* SrV10O15 (Cmce), under uniaxial strain of +3% in the [010] direction, other dimensions fixed: HSE06 (remark: doubtful) largest local magnetic moment (spin contribution) 1.847 μB
* CH3SiNO (Pnma), -1% biaxial strain in the (001) plane: HSE06+D3 unit-cell edge length a 7.858 angstrom, lattice parameter b 6.515 angstrom, unit-cell parameter c 7.120 angstrom, density ρ 1.333 g/cm³, mean NN distance 1.348 angstrom, minimum first-shell distance around N 1.191 angstrom [observed: CH3SiNO (Pnma): a = 7.96, b = 6.52, c = 7.1 Å (single crystal, 138 K, single-crystal X-ray diffraction, on the paper's own axes)]
* Al4CO4 (aluminium tetraoxycarbide) (Cmc21), biaxial ε∥ = +2%, (001) plane: PET-OMat-S (machine-learned potential) average volume per atom 13 Å3/atom [observed: unstrained Al4CO4 (Cmc21): volume = 12.46 Å³/atom (diffraction)]
* Mo4GaC2P (P-6m2): PBEsol density of states N(E) averaged over approximately EF ± 0.2 eV 0.585 states/eV per atom
* HfTi3Sn2 (P-3m1), P-3m1 order with 57% unlike pairs: optB88-vdW (remark: doubtful: it includes the strain energy of another functional's geometry) energy per atom referenced to the P-6m2 atomic arrangement -75.96 meV per atom
* Ba3As2O8 (R-3m), with the lattice vectors of Ba3Nb2O8: HSE06 computed VBM–CBM gap 5.7 eV
* HfNbPtS6 (P3m1), biaxial ε∥ = -4.5%, (0001) plane: r²SCAN+D3(BJ) strain along the (0001) plane normal 3.132 %
* BaSrPb4O6 (Amm2): optB88-vdW hole effective mass (harmonic mean over directions) 0.510 mₑ
* Au3PSSe3 (Cm): HSE06 (remark: doubtful: it relaxed to a cell whose proportions differ from the given one's by over 8%) computed VBM–CBM gap 1.4 eV
* Ti4IrRh3As4 (P-43m), with the lattice vectors of Hf4IrRh3As4: r2SCAN mean NN distance 2.618 angstrom, ⟨d⟩ from the Ti site to its 4 NNs 2.620 angstrom
* Rh (elemental rhodium) (Fm-3m), +1.2% uniaxial strain parallel to [111]: r2SCAN average volume per atom 14 Å3/atom [observed: unstrained Rh (Fm-3m): volume = 13.75 Å³/atom (diffraction)]
* Cr6CoRh (P-4m2): PBEsol density of states N(E) averaged over approximately EF ± 0.4 eV 1.370 states/eV per atom, near-EF spin polarization -2.60 %, largest local magnetic moment (spin contribution) 0.705 μB